{"compound": "alpha-bismuth telluride", "system": "two-dimensional crystal, 1L nanosheet", "measured": "Bi2Te3 (rhombohedral tetradymite, R-3m): band gap = 0.14 eV (film, 10 layers, 300 K, ARPES)", "method": "DFT-HSE06", "calculated VBM–CBM gap [eV]": 1.45}
{"compound": "Co2Al5", "space_group": "P63/mmc", "system": "Ga(Co) (12-fold site), on 1 of 8 sublattice sites", "method": "DFT (LDA)", "DOS near EF (about ±0.4 eV) [states/eV per atom]": 0.356}
{"compound": "SrCaAl4O8", "space_group": "Imm2", "system": "Al(i)^×, cell size N_atoms = 42", "method": "DFT-PBEsol", "total spin moment ms of the cell [μ_B]": 1, "maximum site-projected spin moment [μ_B]": 0.072}
{"compound": "LaPt2Zn2", "space_group": "I4/mmm", "method": "PET-OMAD-S (machine-learned potential)", "formation energy [eV atom⁻¹]": -0.76}
{"compound": "MnCu2Ge", "space_group": "Cmcm", "measured": "MnCu2Ge (tetragonal): saturation moment per atom = 0.71 μB (printed as average moment per Mn atom)", "method": "DFT-r2SCAN", "net spin moment [μ_B/atom]": 0.92}
{"compound": "ZrSiO4 (zirconium silicate)", "space_group": "I41/amd", "system": "Mo(Zr), on 1 of 6 sublattice sites", "method": "DFT-HSE06", "remark": "doubtful: it includes the strain energy of another functional's geometry", "substitution energy [eV]": 7.51}
{"compound": "Sc4Ru2NiGa", "space_group": "R-3m", "system": "V(Ga)^×, cell size N_atoms = 32", "method": "DFT-r2SCAN", "maximum atomic displacement in the host lattice [Å]": 0.095}
{"compound": "Zr2TiGa2 (101)", "space_group": "P4/mbm", "system": "5.0 Å thick film", "method": "DFT-r2SCAN", "calculated VBM–CBM gap [eV]": 0.00}
{"compound": "Ga2Al6N7P", "space_group": "P3m1", "method": "r2SCAN+SOC", "DOS near EF (about ±0.4 eV) [states/eV per atom]": 0.054}
{"compound": "FrAgS", "space_group": "Cmcm", "method": "TASK", "effective mass of electrons [m₀]": 0.39}
{"compound": "Au8Ag", "system": "thin (110)-oriented layer, ≈12-Å-thick layer, film plane {100} in the underlying cubic frame", "method": "HSEsol", "DOS near EF (about ±0.2 eV) [states/eV per atom]": 0.265}
{"compound": "Ni2MnGa", "space_group": "I4/mmm", "system": "(100) surface, 3.7 Å film", "method": "DFT (LDA)", "net spin moment [μ_B/atom]": 1.11}
{"compound": "MgAs2", "system": "thin (001)-oriented layer, thickness of about 8 Å, with substitution of the outermost As by P", "method": "HISS", "electron affinity χ [eV]": 3.30}
{"compound": "ScCo4Zn", "space_group": "F-43m", "system": "Co(Zn)^×, cell size N_atoms = 24", "method": "DFT-r2SCAN", "DOS near EF (about ±0.4 eV) [states/eV per atom]": 0.902, "spin polarisation near the Fermi level [%]": -57.34, "total spin moment ms of the cell [μ_B]": 25.41, "maximum site-projected spin moment [μ_B]": 1.895}
{"compound": "Cs2Pb2STe2", "space_group": "C2/m", "system": "(010) surface, 13.1 Å film", "method": "DFT-HSE06", "electron affinity χ [eV]": 1.97}
{"compound": "EuCd2Sb2", "space_group": "P-3m1", "system": "Cd(Eu)^×, cell size N_atoms = 30", "method": "DFT-PBEsol", "DOS near EF (about ±0.4 eV) [states/eV per atom]": 1.253, "spin polarisation near the Fermi level [%]": 91.34, "total spin moment ms of the cell [μ_B]": 34.18, "maximum site-projected spin moment [μ_B]": 6.840}